AgAs3La2Rh4 in P-4m2, neutral vacant Rh site (site 1 of 3), 30 atoms per supercell by HSE06 -> average DOS within approximately ±0.4 eV of the Fermi level 0.357 states/eV per atom
LaAuCu4 in F-43m, neutral Cu-on-Au antisite, 24-atom cell by LAK -> average DOS within approximately ±0.4 eV of the Fermi level 0.451 states/eV per atom
Al8B18Zr in C2/c, middle dopant–dopant configuration by HSE12+SOC -> average DOS within approximately ±0.4 eV of the Fermi level 0.110 states/eV per atom
Ni3Si in I4/mmm, neutral vacant Ni site (site 1 of 3), 32 atoms per supercell by HISS -> average DOS within approximately ±0.4 eV of the Fermi level 0.463 states/eV per atom
TiW6 in R-3m, neutral antisite W on the Ti sublattice, 28 atoms per supercell by vdW-DF3-opt2 -> average DOS within approximately ±0.4 eV of the Fermi level 0.431 states/eV per atom
Ir2PdZr in P4/mmm, substitutional Sc impurity at the Zr site, substituted fraction x = 1/8 by r2SCAN+rVV10 -> average DOS within approximately ±0.4 eV of the Fermi level 0.655 states/eV per atom
Ru4Pt in P63/mmc by LDA -> average DOS within approximately ±0.4 eV of the Fermi level 0.946 states/eV per atom
AlCa2GaIr2 in C2/c by SG4 -> average DOS within approximately ±0.4 eV of the Fermi level 0.408 states/eV per atom
MoNi3 in P63/mmc, Co substituting for Mo, 1 in 6 by r2SCAN -> average DOS within approximately ±0.4 eV of the Fermi level 0.852 states/eV per atom, near-E_F spin polarization -6.38 %, maximum spin magnetic moment on a single atom 1.990 μB
Al4Ir3Ru3Ti2 in Imm2 by SCAN -> average DOS within approximately ±0.4 eV of the Fermi level 0.251 states/eV per atom
CrCo7 in Fm-3m by mBEEF -> average DOS within approximately ±0.4 eV of the Fermi level 0.745 states/eV per atom, near-E_F spin polarization 11.47 %, maximum spin magnetic moment on a single atom 2.129 μB
Au4V in Fmmm by LDA -> average DOS within approximately ±0.4 eV of the Fermi level 0.708 states/eV per atom, maximum spin magnetic moment on a single atom 1.420 μB; vs measured: Au4V (I4/m): ordered moment 1 μB (for V, pulsed-field magnetization)
AlCo2MnSc2 in C2/m by AM05 -> average DOS within approximately ±0.4 eV of the Fermi level 1.047 states/eV per atom, near-E_F spin polarization -12.85 %, maximum spin magnetic moment on a single atom 1.943 μB
Ni2VZn in P4/mmm, substitutional Al impurity at the Zn site, substituted fraction x = 1/8 by PBEsol -> average DOS within approximately ±0.4 eV of the Fermi level 0.717 states/eV per atom
HfPTi in P31m by r2SCAN -> average DOS within approximately ±0.4 eV of the Fermi level 0.795 states/eV per atom
Ru in R-3m, neutral Ru vacancy (site 1 of 2), 36 atoms per supercell by HSE06 -> average DOS within approximately ±0.4 eV of the Fermi level 0.672 states/eV per atom
Hf3NZr in Pm-3m, neutral vacant Zr site, 35 atoms per supercell by r2SCAN -> average DOS within approximately ±0.4 eV of the Fermi level 0.773 states/eV per atom
Hf3Ti2W in Cmmm by HISS -> average DOS within approximately ±0.4 eV of the Fermi level 0.802 states/eV per atom
Ba2GePt6Sn in C2/m, neutral H interstitial, 30 atoms per supercell by SCAN -> average DOS within approximately ±0.4 eV of the Fermi level 0.321 states/eV per atom
BaCd4Pt2 in P42/mnm, substitutional Ag impurity at the Cd site, substituted fraction x = 1/16 by HSE06 -> average DOS within approximately ±0.4 eV of the Fermi level 0.292 states/eV per atom
Bi2La3Te in P-3m1, neutral vacant Te site, 24 atoms per supercell by PBEsol -> average DOS within approximately ±0.4 eV of the Fermi level 0.534 states/eV per atom
Sr2Ni2As2N in P-1 by WC -> average DOS within approximately ±0.4 eV of the Fermi level 0.629 states/eV per atom
As2W in C2/m, substitutional Pt impurity at the W site, 16.7% Pt-doped by HSE06 -> average DOS within approximately ±0.4 eV of the Fermi level 0.277 states/eV per atom
InNi6Sn in P-6m2 by PBEsol -> average DOS within approximately ±0.4 eV of the Fermi level 1.109 states/eV per atom
BiGaSbTi3Zr3 in P-6 by AM05 -> average DOS within approximately ±0.4 eV of the Fermi level 0.610 states/eV per atom
AlSiTa4 in I422, substitutional Mo impurity at the Ta site, substituted fraction x = 1/16 by HSE06 -> average DOS within approximately ±0.4 eV of the Fermi level 0.469 states/eV per atom
AlGa7N6P2 in P3m1 by HSE06 -> average DOS within approximately ±0.4 eV of the Fermi level 0.031 states/eV per atom
AgAu3Sn in C2/c, neutral vacant Ag site, 30 atoms per supercell by PBEsol -> average DOS within approximately ±0.4 eV of the Fermi level 0.300 states/eV per atom
Y2Zr2BiSb in Cmcm by r2SCAN -> average DOS within approximately ±0.4 eV of the Fermi level 0.903 states/eV per atom, excess enthalpy over a mechanical mixture of I4/mmm YZrSb and I4/mmm YZrBi 2.619 meV atom⁻¹
La2BiTe in I41/amd by HSE06 -> average DOS within approximately ±0.4 eV of the Fermi level 0.395 states/eV per atom
Pd3Te8 in R-3, substitutional Sn impurity at the Pd site, substituted fraction x = 1/9 by WC -> average DOS within approximately ±0.4 eV of the Fermi level 0.549 states/eV per atom
skutterudite P3Rh by r2SCAN+rVV10 -> average DOS within approximately ±0.4 eV of the Fermi level 0.122 states/eV per atom